Computed values

Crystal	Space group	Case	Theory	Remark	Result	lab value
rhombohedral CaAg2Ga	R-3m, #166	-	r2SCAN+D3(BJ)	-	density of states within about 0.2 eV of the Fermi level 0.346 states/eV per atom; mean Fermi velocity 8.936 10⁵ m/s	-
monoclinic Cu4ZnCdGe2Te8	C2, #5	-	PET-MAD-S 1.6 (machine-learned potential)	-	formation energy -0.23 eV/atom	-
trigonal Mg3Ir2ZnSi2	P3m1, #156	Cu_Mg (next to 4 Ir, 4 Mg and 3 Si), 1 out of 12	optB88-vdW	-	density of states within about 0.4 eV of the Fermi level 0.305 states/eV per atom	-
monoclinic Au4Ag7Sb	C2/m, #12	V_Ag (q = 0) (site 2 of 4), 36-atom supercell	r2SCAN meta-GGA	-	mean outward shift of the defect site's first shell of neighbours -0.046 Å; largest shift of a host atom 0.133 Å	-
tetragonal GdV2O4	I4_1/amd, #141	Ta_Gd, 1 out of 4	HSE06 hybrid DFT	not the ground state	substitution energy 4.36 eV	-
rhombohedral Pb2O3(11-20) surface	R-3, #148	5.8 Å thick	DFT (PBEsol)	-	surface energy 0.59 J/m2	-
orthorhombic ordered Mg0.25Zn0.75O	Cmmm, #65	Zn_Mg (q = 0), supercell size: 32 atoms, reference: pure elements	SevenNet-l3i5 (machine-learned potential)	-	formation energy 2.82 eV	-
rhombohedral BaSrPtGe(11-20) surface	R3m, #160	6.6 Å thick	DFT (PBEsol)	-	surface energy 0.66 J/m2	-
tetragonal TiRh2Al3(110) surface	P4/mmm, #123	8.3 Å thick	SOGGA	-	density of states within about 0.2 eV of the Fermi level 0.669 states/eV per atom	-
tetragonal Au8In	I4/mmm, #139	-	HSE06 hybrid DFT	-	density of states within about 0.4 eV of the Fermi level 0.263 states/eV per atom	-
Mg2AuGaSe4	I-42m	-	PET-OMat-S (machine-learned potential)	without LO-TO splitting	highest zone-center phonon 272 cm-1	-
monoclinic Cu2GeTe3	Cc, #9	-	BLYP	-	density of states within about 0.4 eV of the Fermi level 0.256 states/eV per atom	-
rhombohedral ZnReF6(11-20) surface	R-3, #148	7.8 Å thick	DFT (PBEsol)	-	ionization potential 5.86 eV	-
rhombohedral LuScB2O6	R-3, #148	V_Lu (q = 0), 40-atom supercell	r2SCAN meta-GGA	-	net spin moment of the cell 3 μB; largest spin moment on one atom 0.227 μB	-
tetragonal CoGa4Al	I4/mcm, #140	-	HSE06 hybrid DFT	-	density of states within about 0.4 eV of the Fermi level 0.280 states/eV per atom	-
triclinic Pt2Pd4GeSi2	P1, #1	Pd_Pt (q = 0) (3-fold site), supercell size: 27 atoms, reference: pure elements	r2SCAN meta-GGA	-	formation energy -0.16 eV	-
tetragonal Mg4Ag5Bi(110) surface	P4/mmm, #123	4.8 Å thick	DFT (PBEsol)	-	work function 3.81 eV	-
Y5AgCu2	I4/mcm	neutral Y vacancy (14-fold site), 32-atom cell	HSE06 hybrid DFT	-	density of states within about 0.4 eV of the Fermi level 0.912 states/eV per atom	-
Ca2V2O7	C2/m	-	DD-r2SCANH	-	calculated band gap 6.34 eV	Ca2V2O7 (P-1): band gap = 2.67 eV (powder, UV-visible absorption edge)
monoclinic Hf3TaSe4Te4	Cm, #8	freestanding sheet, 1 ML	MS1	doubtful: it includes the strain energy of another functional's geometry	formation energy -0.92 eV/atom	-
Al	-	slab model of the (001) surface, roughly 12 angstroms thick	DFT (PBEsol)	-	lattice constant a 2.841 Å; mean distance to the nearest neighbour 2.830 Å; height between the outermost atoms 9.988 Å	-
MnPd14Au	P4/mmm	neutral Pd vacancy (site 2 of 5), 32-atom cell, from the pure elements	MACE-MPA-0 (machine-learned potential)	-	formation energy 1.11 eV	-
Mo3Co	Pm-3n	-	SevenNet-0 (machine-learned potential)	-	formation energy -0.05 eV/atom	-
trigonal Ca2Pd6As3	P31m, #157	Cd_Ca, 1 out of 6	r2SCAN meta-GGA	-	substitution energy 2.72 eV	-
orthorhombic CsRb3Pd2H4	Amm2, #38	-	HSE06 hybrid DFT	-	density 3.989 g/cm³; mean distance to the nearest neighbour 2.235 Å; lattice constant a 6.216 Å; lattice constant b 6.223 Å; lattice constant c 13.05 Å; mean distance from Cs to its 5 nearest neighbours 3.103 Å	-
monoclinic Sc4Pb5Ge3	Cm, #8	-	PET-MAD-S 1.6 (machine-learned potential)	-	transverse speed of sound in a polycrystal 1.773 km/s; elastic Debye temperature 206.9 K	-
tetragonal RhCu(100) surface	I4_1/amd, #141	11.1 Å thick	HSE06 hybrid DFT	doubtful: it includes the strain energy of another functional's geometry	surface energy 1.92 J/m2	-
tetragonal ordered CdSe0.5Te0.5(100) surface	P4/nmm, #129	8.3 Å thick	vdW-DF3-opt2	-	ionization potential 5.04 eV	-
monoclinic SrAl4O7	C2/c, #15	P_Al (site 2 of 2), 1 out of 16	HSE06 hybrid DFT	-	substitution energy 5.03 eV	-
triclinic LaAu10Ag2	P-1, #2	La_i (q = 0), supercell size: 26 atoms, reference: pure elements	HSE06 hybrid DFT	doubtful: it includes the strain energy of another functional's geometry	formation energy 1.56 eV	-
monoclinic Si6CGe5	C2, #5	-	DFT-LDA	doubtful: it includes the strain energy of another functional's geometry	formation energy 0.10 eV/atom	-
In6AlPSb6	P1	neutral In vacancy (site 2 of 6), 28-atom cell, from the pure elements	optB88-vdW	doubtful: it includes the strain energy of another functional's geometry	formation energy 2.10 eV	-